{"compound": "Ag2Sr2SeSF2", "space_group": "P4mm, no. 99", "method": "r2SCAN", "remark": "without LO-TO splitting", "highest optical phonon frequency at Γ [cm⁻¹]": 306}
{"compound": "Al2Bi2BaO7", "space_group": "R32, no. 155", "method": "r2SCAN", "remark": "without LO-TO splitting", "highest optical phonon frequency at Γ [cm⁻¹]": 939}
{"compound": "3R-RhAgO2", "method": "r2SCAN", "remark": "without LO-TO splitting", "highest optical phonon frequency at Γ [cm⁻¹]": 616}
{"compound": "SnGe2Se3", "space_group": "P3m1, no. 156", "method": "r2SCAN+rVV10", "remark": "without LO-TO splitting", "highest optical phonon frequency at Γ [cm⁻¹]": 202}
{"compound": "ordered Cu3Ta0.5Nb0.5S4", "space_group": "P-4m2, no. 115", "method": "r2SCAN", "remark": "without LO-TO splitting", "highest optical phonon frequency at Γ [cm⁻¹]": 436}
{"compound": "Ir5AuS8", "space_group": "F-43m, no. 216", "method": "r2SCAN", "remark": "without LO-TO splitting", "highest optical phonon frequency at Γ [cm⁻¹]": 427}
{"compound": "BiAuCaBa", "space_group": "F-43m, no. 216", "method": "r2SCAN+rVV10", "remark": "without LO-TO splitting", "highest optical phonon frequency at Γ [cm⁻¹]": 130}
{"compound": "AgBa2F6", "space_group": "Cmce, no. 64", "method": "r2SCAN", "remark": "has imaginary modes; without LO-TO splitting", "highest optical phonon frequency at Γ [cm⁻¹]": 464}
{"compound": "ordered Mg0.5Zn0.5Se", "space_group": "R3m, no. 160", "method": "r2SCAN+rVV10", "remark": "without LO-TO splitting", "highest optical phonon frequency at Γ [cm⁻¹]": 301}
{"compound": "FeEu2H6", "space_group": "Fm-3m, no. 225", "method": "r2SCAN", "remark": "without LO-TO splitting", "highest optical phonon frequency at Γ [cm⁻¹]": 1613}
{"compound": "RbSO4F", "space_group": "P-1, no. 2", "method": "r2SCAN", "remark": "without LO-TO splitting", "highest optical phonon frequency at Γ [cm⁻¹]": 1295}
{"compound": "MnNbO4", "space_group": "C2/m", "method": "r2SCAN+U", "remark": "without LO-TO splitting", "highest optical phonon frequency at Γ [cm⁻¹]": 899}
{"compound": "WTe2", "space_group": "R3m, no. 160", "method": "r2SCAN+rVV10", "remark": "without LO-TO splitting", "highest optical phonon frequency at Γ [cm⁻¹]": 244}
{"compound": "CaZrB2O6", "space_group": "R-3, no. 148", "method": "r2SCAN", "remark": "without LO-TO splitting", "highest optical phonon frequency at Γ [cm⁻¹]": 1239}
{"compound": "Sn2CaS3", "space_group": "I4/mmm, no. 139", "method": "r2SCAN", "remark": "has imaginary modes; without LO-TO splitting", "highest optical phonon frequency at Γ [cm⁻¹]": 222}
{"compound": "NbCs2F6", "space_group": "C2/m, no. 12", "method": "PBEsol+U", "remark": "without LO-TO splitting", "highest optical phonon frequency at Γ [cm⁻¹]": 569}
{"compound": "Nb2K4Si8O23", "space_group": "P-1, no. 2", "method": "r2SCAN", "remark": "without LO-TO splitting", "highest optical phonon frequency at Γ [cm⁻¹]": 1188}
{"compound": "PdDy2BaO5", "space_group": "P4/mbm, no. 127", "method": "r2SCAN", "remark": "without LO-TO splitting", "highest optical phonon frequency at Γ [cm⁻¹]": 716}
{"compound": "SrLaO4", "space_group": "Cm, no. 8", "method": "r2SCAN", "remark": "without LO-TO splitting", "highest optical phonon frequency at Γ [cm⁻¹]": 1158}
{"compound": "CoMg3O4", "space_group": "Cmmm, no. 65", "method": "r2SCAN+U", "remark": "without LO-TO splitting", "highest optical phonon frequency at Γ [cm⁻¹]": 585}
{"compound": "Hg3B2O6", "space_group": "R-3c, no. 167", "method": "r2SCAN+rVV10", "remark": "without LO-TO splitting", "highest optical phonon frequency at Γ [cm⁻¹]": 1323}
{"compound": "Sr3Fe3N5", "space_group": "P-1", "method": "r2SCAN", "remark": "without LO-TO splitting", "highest optical phonon frequency at Γ [cm⁻¹]": 691}
{"compound": "mottramite (PbCuVO5H)", "method": "r2SCAN", "remark": "has imaginary modes; without LO-TO splitting", "highest optical phonon frequency at Γ [cm⁻¹]": 3320}
{"compound": "Ca(O2)2", "space_group": "P2/m", "method": "r2SCAN+rVV10", "remark": "without LO-TO splitting", "highest optical phonon frequency at Γ [cm⁻¹]": 1583}
{"compound": "Al2YbS4", "space_group": "Cccm, no. 66", "method": "r2SCAN", "remark": "without LO-TO splitting", "highest optical phonon frequency at Γ [cm⁻¹]": 522}
{"compound": "Cs2LiFeC6N6", "space_group": "Fm-3m, no. 225", "method": "r2SCAN", "remark": "has imaginary modes; without LO-TO splitting", "highest optical phonon frequency at Γ [cm⁻¹]": 2196}
{"compound": "CdS", "space_group": "Pmmn, no. 59", "method": "r2SCAN+rVV10", "remark": "without LO-TO splitting", "highest optical phonon frequency at Γ [cm⁻¹]": 336, "experimental value": "CdS (F-43m): highest zone-centre phonon = 246 cm⁻¹ (film, 4.1 nm, 100 K, in situ resonant Raman)"}
{"compound": "InRhTm4", "space_group": "F-43m, no. 216", "method": "r2SCAN", "remark": "without LO-TO splitting", "highest optical phonon frequency at Γ [cm⁻¹]": 150}
{"compound": "L12 NbRu3", "space_group": "Pm-3m", "method": "r2SCAN", "remark": "without LO-TO splitting", "highest optical phonon frequency at Γ [cm⁻¹]": 201}
{"compound": "Ag2Ti4O9", "space_group": "C2/m", "method": "r2SCAN", "remark": "without LO-TO splitting", "highest optical phonon frequency at Γ [cm⁻¹]": 953}
{"compound": "In8As7P", "space_group": "F-43m", "method": "r2SCAN+rVV10", "remark": "without LO-TO splitting", "highest optical phonon frequency at Γ [cm⁻¹]": 299}
{"compound": "Ni7Co", "space_group": "Fm-3m, no. 225", "method": "r2SCAN", "remark": "without LO-TO splitting", "highest optical phonon frequency at Γ [cm⁻¹]": 305}